[optB86b-vdW] CrB, (001) film, thickness ~9 Å, W replacing the outermost Cr atoms: E_vac − EF = 4.63 eV
[PET-MAD-S 1.6 (machine-learned potential)] TaMo2S5Se in Cm, no. 8, sheet, 1-layer (remark: doubtful: it includes the strain energy of another functional's geometry): formation energy = -1.03 eV/atom
[DFT (LDA)] InGa2P3 in I-4m2, (100) surface, 5.9 Å film: calculated smallest direct gap = 0.726 eV
[DFT-PBE] ZrTiS4 in P21/m, (010) surface, 7.5 Å film: specific surface energy = 0.45 J/m^2
[DFT-PBEsol] YNbO4 (100) surface in P21, no. 4, film thickness 10.4 Å: E_vac − E_VBM = 6.90 eV
[DFT-r2SCAN] Al6As5Sb in P3m1, no. 156, germanium-on-arsenic substitution (Ge(As)) (site 2 of 5), x_Ge = 20% (remark: doubtful): net μ_spin per cell = 0.159 μB, maximum local spin moment = 0.052 μB
[rev-vdW-DF2] Bi3TeSe2 in P3m1, no. 156, chlorine-on-selenium substitution (Cl(Se)) (site 1 of 4), x_Cl = 8.33%: lattice parameter a = 4.337 Å, length of lattice vector c = 23.27 Å, ⟨dNN⟩ (dopant site, 3-fold coordination) = 3.010 Å, volumetric strain based on volume per atom = 0.453 %
[DFT-r2SCAN] MgPbS2 (010) surface in Pmmn, no. 59, film thickness 17.1 Å: specific surface energy = 0.15 J/m^2
[MACE-MPA-0 (machine-learned potential)] orthorhombic PtSi in Pnma, no. 62: formation energy = -0.69 eV/atom; vs measured: formation enthalpy -120 kJ/mol (298.15 K)
[DFT-PBEsol] cubic ReO3, neutral carbon interstitial defect (C(i)), 32 atoms per supercell: maximum change in position of a host atom = 2.170 Å
[PW91] ordered Mg0.5Cd0.5In0.5Ga1.5O4 in R3m, no. 160: formation energy = -1.93 eV/atom
[WC] fluorite-type NiSi2 (111) surface, film thickness 12.6 Å: density of states within about 0.2 eV of the Fermi energy = 0.329 states/eV per atom
[rVV10] HfNbS4 in P-3m1, no. 164: density of states within about 0.4 eV of the Fermi energy = 0.354 states/eV per atom
[PBE+D3] ordered Cd0.5Zn0.5Cl2 in C2/m, no. 12, sheet, 1-layer (remark: doubtful: it includes the strain energy of another functional's geometry): formation energy = -1.13 eV/atom
[PBE+D3(BJ)] PbI2 in P63mc, no. 186, sheet, 1-layer: mean nearest-neighbour distance = 3.245 Å, thickness d from the bottommost to the topmost atom = 3.812 Å, lattice parameter a = 4.549 Å
[DFT-PBEsol] Hf3Si3N8 in C2, no. 5: calculated density = 7.536 g cm⁻³, mean nearest-neighbour distance = 1.798 Å, lattice parameter a = 9.241 Å, cell parameter along the b axis = 7.334 Å, length of lattice vector c = 6.576 Å, conventional unit cell angle β = 133.6 °
[HSE03] ordered Sc0.6Al0.4N in C2/m, no. 12, neutral aluminum on the scandium site (Al(Sc)) (site 1 of 2), 30 atoms per supercell: calculated largest energy gap near the Fermi level = 1.568 eV, calculated E_LUMO − E_HOMO = 1.568 eV
[DFT-PBE] HfC in P63mc, N substituting for C (site 1 of 2), 6.25% N: lattice parameter a = 3.659 Å, length of lattice vector c = 10.78 Å, ⟨dNN⟩ (dopant site, 4-fold coordination) = 2.156 Å, volumetric strain based on volume per atom = -0.583 %
[revPBE] ordered Hf0.5Zr0.5C in P4/mmm, no. 123, neutral zirconium on the hafnium site (Zr(Hf)), 32 atoms per supercell: density of states within about 0.4 eV of the Fermi energy = 0.148 states/eV per atom
[DFT-PBEsol] WN (10-10) surface in P63mc, no. 186, film thickness 10.0 Å (remark: doubtful: the cells may differ in a second way, such as a distortion that only some of them made, so their differences needn't come from the stated change): specific surface energy = 1.38 J/m^2
[optB88-vdW] Cd3F2Br3Cl in Fmm2, no. 42: conduction-band effective mass = 0.28 mₑ
[DFT-r2SCAN] Ge5SiN8 in Pm, In substituting for Ge (site 3 of 5), 10% In: calculated largest energy gap near the Fermi level = 2.149 eV, calculated E_LUMO − E_HOMO = 0.059 eV
[DFT (LDA)] CdCl2-type CdBr2, sheet, 1-layer: energy of cleavage = 0.12 J/m^2
[PBE+D3(BJ)] 2H-TaS2, sheet, 2-layer: energy of cleavage = 0.55 J/m^2
[PBE+D3(BJ)] Sb6STe8 in P-1, no. 2, neutral vacant antimony site (Va(Sb)) (next to 2 S and 4 Te), 30-atom simulation cell, with respect to the elemental phases (remark: doubtful): formation enthalpy = 1.60 eV
[DFT-PBEsol] Sc2Ni2In in P4/mbm, (100) surface, 3.5 Å film: mean nearest-neighbour distance = 2.462 Å, slab thickness between the outermost nuclei = 2.366 Å, shortest interatomic distance = 2.440 Å
[DFT-PBE] RhAuPb4 (100) surface in I422, no. 97, film thickness 14.2 Å: density of states within about 0.2 eV of the Fermi energy = 0.553 states/eV per atom
[DFT-PBE] SnSi5C6 in P3m1, no. 156: calculated largest energy gap near the Fermi level = 0.735 eV, calculated E_LUMO − E_HOMO = 0.735 eV
[DFT-r2SCAN] Zr6CN5 in P-3m1, no. 164, neutral vacant nitrogen site (Va(N)) (site 2 of 3), 36 atoms per supercell: mean radial shift ⟨Δr⟩ of the defect's first neighbours (negative if inward) = 0.073 Å, maximum change in position of a host atom = 0.078 Å
[DFT-PBEsol] AlB3N4, sheet: electron affinity (EA) = 1.48 eV
[DFT-r2SCAN] Mo in Im-3m, (110) surface, 20.1 Å film: density of states within about 0.2 eV of the Fermi energy = 0.705 states/eV per atom
[DFT-HSE06] MgGeBr6 in R3, sheet, 2 layers: E_vac − E_VBM = 7.93 eV